{"formula": "InTaP2O8", "sg": "C2/m", "xc": "PBEsol", "volume [Å³/atom]": 16}
{"formula": "AgF6Ru", "sg": "No. 163", "case": "10 GPa", "xc": "r2SCAN", "volume [Å³/atom]": 12}
{"formula": "BiHf4Ni4Sb3", "sg": "No. 42", "xc": "r²SCAN+rVV10", "volume [Å³/atom]": 21}
{"formula": "NiGe (nickel germanide)", "sg": "No. 198", "xc": "PET-OMat-S (machine-learned potential)", "volume [Å³/atom]": 13, "lab value": "NiGe (Pnma): volume 13.40 Å³/atom (diffraction)"}
{"formula": "O3Pb4S", "sg": "No. 215", "xc": "MS-B86bl", "volume [Å³/atom]": 25}
{"formula": "La2Mg", "sg": "No. 139", "xc": "optB86b-vdW", "volume [Å³/atom]": 32}
{"formula": "GeOs3", "sg": "No. 194", "xc": "MACE-MPA-0 (machine-learned potential)", "volume [Å³/atom]": 14}
{"formula": "CaAl2P2", "sg": "P63/mmc", "xc": "r²SCAN+D3(BJ)", "volume [Å³/atom]": 21}
{"formula": "MgCdHgS3", "sg": "C2221", "xc": "PBEsol+D3(BJ)", "volume [Å³/atom]": 24}
{"formula": "Ag3As2Ce", "sg": "No. 164", "xc": "SevenNet-0 (machine-learned potential)", "volume [Å³/atom]": 21}
{"formula": "WTi2IrO8", "sg": "Cmm2", "case": "+1.5% uniaxial strain along [001]", "xc": "PET-OMAD-S (machine-learned potential)", "volume [Å³/atom]": 11}
{"formula": "Br2ClZr", "sg": "No. 38", "xc": "rev-vdW-DF2", "volume [Å³/atom]": 29}
{"formula": "PtSe4Ta", "sg": "No. 15", "xc": "rev-vdW-DF2", "volume [Å³/atom]": 23}
{"formula": "CPbY3", "sg": "No. 221", "case": "ε_biax = +0.8% in the (110) plane", "xc": "PBEsol", "volume [Å³/atom]": 23}
{"formula": "As2SSe2", "sg": "No. 166", "case": "ε_[11-20] = +2.4%, uniaxial", "xc": "PET-OMat-S+D3(BJ) (machine-learned potential)", "volume [Å³/atom]": 22}
{"formula": "Nb6Ti2Zr", "sg": "No. 12", "xc": "PBEsol", "volume [Å³/atom]": 18}
{"formula": "Nb11W", "sg": "No. 71", "case": "ε_[010] = +0.75%, uniaxial", "xc": "PET-MAD-S 1.6 (machine-learned potential)", "volume [Å³/atom]": 18}
{"formula": "Nb3Si2", "sg": "No. 127", "xc": "PBEsol", "volume [Å³/atom]": 16}
{"formula": "AgLuSi", "sg": "No. 189", "xc": "PBEsol", "volume [Å³/atom]": 18}
{"formula": "Ce2Cl2Ge", "sg": "No. 164", "case": "6 GPa", "xc": "rev-vdW-DF2", "volume [Å³/atom]": 24}
{"formula": "CdH12TeO9", "sg": "R3", "xc": "PET-MAD-S 1.6 (machine-learned potential)", "volume [Å³/atom]": 10}
{"formula": "CuS3SnY", "sg": "No. 11", "xc": "HSE06", "volume [Å³/atom]": 22}
{"formula": "zinc-blende SiGe", "sg": "F-43m", "case": "-1.2% uniaxial strain along [001]", "xc": "Tersoff (force field)", "volume [Å³/atom]": 21}
{"formula": "Al4AsBP4", "sg": "No. 160", "xc": "HSE06", "volume [Å³/atom]": 19}
{"formula": "Br5Cs2Sc", "sg": "No. 123", "xc": "HSE06", "volume [Å³/atom]": 42}
{"formula": "N6TaTiZr4", "sg": "No. 38", "case": "ε_biax = -2% in the (100) plane", "xc": "r2SCAN", "volume [Å³/atom]": 11}
{"formula": "α-NbO2", "sg": "I41/a", "case": "-0.5% biaxial strain in the (001) plane", "xc": "rev-vdW-DF2", "volume [Å³/atom]": 12, "lab value": "unstrained NbO2 (I41/a): volume 11.72 Å³/atom (diffraction)"}
{"formula": "FeSn4", "sg": "No. 124", "case": "ε_biax = +0.5% in the (001) plane", "xc": "N12", "volume [Å³/atom]": 22}
{"formula": "TaTiNb5Pd", "sg": "Immm", "case": "-1.2% uniaxial strain along [100]", "xc": "PET-MAD-S 1.6 (machine-learned potential)", "volume [Å³/atom]": 17}
{"formula": "Co3SiU2", "sg": "No. 194", "xc": "PBEsol", "volume [Å³/atom]": 14}
{"formula": "NO2SrTa", "sg": "No. 99", "xc": "PBEsol", "volume [Å³/atom]": 13}
{"formula": "CrB-type niobium monoboride", "sg": "No. 63", "xc": "PET-MAD-S 1.6 (machine-learned potential)", "volume [Å³/atom]": 11, "lab value": "volume 11.39 Å³/atom (diffraction)"}